Computed values

LDA predicts that cubic RuOs3Si4 (space group Im-3m, #229) has a heat of formation of -0.5 eV per atom.
rSCAN predicts that zinc-blende BeS (space group F-43m) has a volume per atom of 14 A^3/atom.
PBEsol predicts that tetragonal HfZrCN (space group P4/mmm, #123) has a c13 of 104.3 GPa, a c33 of 584.4 GPa, a c44 of 172.5 GPa, an isotropically averaged Drude plasma energy of 6.252 eV, a ħω_p,ab of 6.107 eV and a c-axis unscreened plasma energy of 6.531 eV.
MACE-MPA-0 (machine-learned potential) predicts that CsSnP (space group P4/nmm) has a heat of formation of -0.1 eV per atom.
r2SCAN predicts that cubic WNb (space group Pm-3m, #221) (remark: doubtful) has a mean magnitude of the group velocity on the Fermi surface of 7.907 10⁵ m/s.
PBEsol predicts that tetragonal HfNb2N3 (space group I4/mmm, #139) (fixed HfZr2N3 cell) (remark: doubtful) has a N(E) within ~0.2 eV of EF of 0.425 states/eV per atom.
PET-OMat-S (machine-learned potential) gives rhombohedral NaInO2 (space group R-3m, #166) (+0.5% [0001] uniaxial strain) a volume per atom of 13 A^3/atom.
LDA predicts that rhombohedral Ga2PAs (space group R-3m, #166) (remark: doubtful: it includes the strain energy of another functional's geometry) has a heat of formation of -0.1 eV per atom.
PBEsol predicts that rhombohedral GaBAsSb (space group R3m, #160) has a lowest optical phonon frequency at Γ (imaginary shown as negative) of 69.98 cm-1.
PET-MAD-S 1.6 (machine-learned potential) gives SrCdSi (space group P-6m2) (remark: without LO-TO splitting) a highest-frequency Γ mode without LO–TO splitting of 266 cm-1.
PET-MAD-S 1.6+D3(BJ) (machine-learned potential) gives tetragonal Be2SeS (space group P-4m2, #115) a direction-averaged lattice contribution to the thermal conductivity at room temperature of 89.31 W/mK, a phonon thermal conductivity perpendicular to the c-axis at room temperature of 97.43 W/mK, a lattice thermal conductivity in the c direction at room temperature of 73.08 W/mK and an average κL at room temperature (isotopically pure) of 123.5 W/mK.
r2SCAN gives L12 ScGa3 (space group Pm-3m, #221) a room-temperature resistivity of 13 uOhm cm.
PET-OMAD-S (machine-learned potential) predicts that half-Heusler TiIrSb (remark: without LO-TO splitting) has a highest-frequency Γ mode without LO–TO splitting of 220 cm-1.
PBEsol predicts that hexagonal Zr2TaNbN4 (space group P-6m2, #187) has a lowest optical phonon frequency at Γ (imaginary shown as negative) of 97.52 cm-1, a phonon-limited basal-plane resistivity at room temperature of 31.48 uOhm cm, a phonon-limited resistivity along the c axis at room temperature of 16.77 uOhm cm, an electron-phonon coupling parameter of 0.427 and a mean free path le of conduction electrons at room temperature of 6.043 nm.
PBEsol gives tetragonal IrAgNiAl3 (space group P4mm, #99) a B0 of 158 GPa.
PBEsol gives ZrC (space group Fm-3m) (on the lattice of TiC) a ⟨dNN⟩ of 2.147 angstrom and a mean Zr-site bond distance (CN = 6) of 2.147 angstrom.
PET-MAD-S 1.6+D3(BJ) (machine-learned potential) predicts that tetragonal Li2Zn2AsP (space group P-4m2, #115) (periodic 1/1 multilayer) has a B0 of 65 GPa.
r2SCAN gives B1 CdO (remark: doubtful: so small a gap may close between the k-points) a theoretical band gap of 0.0 eV. Experimentally, CdO (Fm-3m) has a band gap of 0.84 eV (100 K, thermoreflectance).
MACE-MPA-0+D3(BJ) (machine-learned potential) gives cassiterite (SnO2) (remark: without LO-TO splitting) a highest-frequency Γ mode without LO–TO splitting of 726 cm-1. Experiment gives it a highest zone-centre phonon of 781 cm⁻¹ (Raman).
PBEsol predicts that tetragonal Sc2AlN3 (space group I4/mmm, #139) has a c33 of 409.4 GPa, a c44 of 182.9 GPa, a νH of 0.195, a polycrystalline longitudinal sound velocity of 10.18 km s⁻¹, a polycrystalline shear wave velocity of 6.266 km s⁻¹ and a θD from the mean sound velocity of 944.8 K.
PBE gives zinc-blende CdSe (space group F-43m) (+1% biaxial strain in the (001) plane) a volume per atom of 30 A^3/atom. When unstrained CdSe (P63mc) is measured, the volume is 28.05 Å³/atom (diffraction).
rVV10 predicts that trigonal Cu2Al3 (space group P-3m1, #164) (under biaxial strain of +2% in the (0001) plane, other dimensions fixed) has a N(E) within ~0.2 eV of EF of 0.313 states/eV per atom, a ΔE vs. the undeformed cell of 9.024 meV/atom and an average in-plane normal stress (+ tensile, − compressive) of 4.412 GPa.
MACE-MPA-0 (machine-learned potential) predicts that rhombohedral B2PSb (space group R3m, #160) (ε = +3% along [0001], all other strain components zero) has a ΔE vs. the undeformed cell of 9.684 meV/atom and a uniaxial normal stress (compression negative) of 6.630 GPa.
MACE-MPA-0 (machine-learned potential) predicts that TiMoN (space group I41md) has a c44 of 100.3 GPa, a νH of 0.325, a polycrystalline longitudinal sound velocity of 7.065 km s⁻¹, a polycrystalline shear wave velocity of 3.596 km s⁻¹ and a θD from the mean sound velocity of 521.8 K.
r²SCAN+rVV10 predicts that rhombohedral GaBP2 (space group R3m, #160) has an effective mass of electrons of 0.31 m0.
LDA predicts that carobbiite (KF) has a νH of 0.293, a polycrystalline longitudinal sound velocity of 5.084 km s⁻¹, a polycrystalline shear wave velocity of 2.749 km s⁻¹ and a θD from the mean sound velocity of 354.0 K. In experiments on it, the Poisson's ratio is 0.275 (isotropic average of measured elastic constants), the longitudinal speed of sound is 4.63 km/s (rock salt, 300 K, Hill average of single-crystal constants, ultrasonic pulse), the transverse speed of sound is 2.571 km/s (rock salt, 295 K, Hill average of single-crystal constants, ultrasonic pulse) and the Debye temperature is 336 K (from elastic constants at 4.2 K).
PBEsol gives trigonal Hf2CP (space group P-3m1, #164) a lowest optical phonon frequency at Γ (imaginary shown as negative) of 129.2 cm-1, a phonon-limited basal-plane resistivity at room temperature of 78.96 uOhm cm, a phonon-limited resistivity along the c axis at room temperature of 96.23 uOhm cm, an electron-phonon coupling parameter of 1.180 and a mean free path le of conduction electrons at room temperature of 2.248 nm.
PBEsol predicts that trigonal AlBP2 (space group P3m1, #156) (-3% [1-100] uniaxial strain) has a unit cell dimension a of 3.415 angstrom, a length of lattice vector c of 6.010 angstrom, a density of 2.679 g/cm^3, a ⟨dNN⟩ of 2.063 angstrom, a minimum first-shell distance around B of 1.975 angstrom and a distance from B to its farthest first-shell neighbor of 2.097 angstrom.
PBEsol predicts that rock-salt TiN (space group Fm-3m) has a B0 of 301 GPa. In the lab, it shows a bulk modulus of 318 GPa (rock-salt).
PBE predicts that delafossite AgInO2 (space group R-3m, #166) (+1% (0001) biaxial strain) has a ΔE vs. the undeformed cell of 1.468 meV/atom and an average in-plane normal stress (+ tensile, − compressive) of 1.734 GPa.
PBE0 predicts that rock salt CaS (space group Fm-3m, #225) (-1.5% (001) biaxial strain) has a theoretical Eg (direct) of 5.138 eV. Experiment gives unstrained CaS (NaCl type, Fm-3m) a smallest direct gap of 5.34 eV (single crystal, 2 K, direct gap at X point).
PET-MAD-S 1.6 (machine-learned potential) predicts that TiWAl2 (space group P4/mmm) has a B0 of 147 GPa.